[r2SCAN+rVV10] Cd2SnAs2 (P-3m1), (0001) surface: specific surface energy = 0.5 J/m2
[r2SCAN] Ca2Pd2O5 (P42/m): net magnetic moment μ = 0.2 μB per atom
[r2SCAN] Ti6CuGa (Pmna) (remark: the magnetic order is undecided): net magnetic moment μ = 0.0 μB per atom
[r2SCAN+rVV10] V3Te2Se (Cmcm): largest atomic magnetic moment = 2.46 Bohr magnetons, saturation magnetisation μ_0M_s = 0.00 T, ferromagnetic stabilization energy relative to the lowest competing magnetic order = -190 meV per magnetic atom
[r2SCAN+DMFT at 600 K with a fixed double counting, paramagnetic] Ca5LaCo6N6 (P21/m): energy gap from paramagnetic DMFT = 0.0 eV, maximum DMFT instantaneous local moment √⟨m_z²⟩ = 1.67 Bohr magnetons, DMFT long-time local moment along one axis in the paramagnetic state, maximum over sites = 1.08 Bohr magnetons
[r2SCAN+rVV10] Al2HfSe5 (C2/m): net magnetic moment μ = 0.0 μB per atom
[r2SCAN] Ho3Ta5Os8 (Pm-3m): E_f = -0.3 eV atom⁻¹
[r2SCANh] Li5GaS4 (P21/m): net magnetic moment μ = 0.0 μB per atom
[r2SCAN+rVV10] YHfSnN3 (P21/m): net magnetic moment μ = 0.0 μB per atom
[r2SCAN] YGa3N4 (Pca21): calculated minimum direct band gap = 1.38 eV
[r2SCAN] (30-31)-oriented δ-MoN surface (P63mc): specific surface energy = 2.5 J/m2
[r2SCAN] Sr2FeAuS4 (Pccm): E_f = -1.3 eV atom⁻¹
[HSE06] AsTeCl (F-43m): calculated minimum direct band gap = 1.83 eV
[r2SCAN+U] CaYNiF7 (Pmn21): theoretical density = 4.08 g/cm3, energy relative to the most stable decomposition products = 57 meV per atom
[HSE06] SiAs (Fd-3m): calculated minimum direct band gap = 2.21 eV, calculated band gap including spin-orbit coupling = 2.10 eV [experimental value: SiAs (C2/m): band gap 1.45 eV (powder, diffuse reflectance)]
[r2SCAN+rVV10] LaTaON2 (Ima2): atomic volume = 13 Å³ per atom
[r2SCAN+rVV10] PbAu2O5 (Cmcm): E_f = -0.4 eV atom⁻¹
[r2SCAN] NaAgSiF6 (P21/c): theoretical density = 4.04 g/cm3, energy relative to the most stable decomposition products = 10 meV per atom, cohesive energy (E_coh) = 4.44 eV atom⁻¹
[r2SCAN+rVV10] HfRuTaO7 (P21/c): largest atomic magnetic moment = 1.28 Bohr magnetons, saturation magnetisation μ_0M_s = 0.00 T, ferromagnetic stabilization energy relative to the lowest competing magnetic order = -113 meV per magnetic atom
[r2SCAN] Ti4C (Cmmm): net magnetic moment μ = 0.0 μB per atom
[HSE06] V3(PO4)2 (Cmce): atomic volume = 10 Å³ per atom
[r2SCAN+rVV10] FeNb4Te4 (Ibam) (remark: the magnetic order is undecided): net magnetic moment μ = 0.0 μB per atom
[r2SCAN+rVV10] PdGaF7 (Immm): theoretical density = 4.83 g/cm3, energy relative to the most stable decomposition products = 291 meV per atom, cohesive energy (E_coh) = 3.31 eV atom⁻¹
[HSE06+D3] MnGeTeO6 (P321): largest atomic magnetic moment = 4.18 Bohr magnetons, saturation magnetisation μ_0M_s = 0.00 T, ferromagnetic stabilization energy relative to the lowest competing magnetic order = -7 meV per magnetic atom
[r2SCAN] V5NiIn2 (I4/mcm): atomic volume = 16 Å³ per atom
[r2SCAN+rVV10] ScTeI (Pmmn): bulk elastic modulus = 23 GPa
[PET-MAD, harmonic, on a structure that the potential relaxed and DFT didn't] ZrRuP2 (Cmc21): lowest Γ-point optical phonon frequency from a machine-learned potential (negative if imaginary) = 135 cm^-1, MLIP highest zone-center phonon frequency without the non-analytical correction = 437 cm^-1, MLIP-predicted frequency of the softest cell-doubling mode (negative for an unstable mode) = -9 cm^-1, MLIP maximum phonon frequency = 442 cm^-1
[r2SCAN+U] Mn2F5 (C2/m): net magnetic moment μ = 0.0 μB per atom
[r2SCAN+rVV10] AuSn2SiAs3 (Cm): E_f = 0.0 eV atom⁻¹
[r2SCAN] LuAl3O6 (Pca21): E_f = -3.4 eV atom⁻¹
[r2SCAN+rVV10] Pt2In2Te5 (P-3m1): theoretical density = 8.27 g/cm3, energy relative to the most stable decomposition products = 39 meV per atom, cohesive energy (E_coh) = 3.76 eV atom⁻¹, density of states at the Fermi energy = 0.21 per eV per atom
[r2SCAN with spin-orbit coupling, self-consistent] Hf3TaFe8 (P3m1): K (self-consistent r2SCAN+SOC) = -1.28 MJ/m³, magnetocrystalline anisotropy energy (MAE) per magnetic atom from self-consistent r²SCAN calculations = -0.171 meV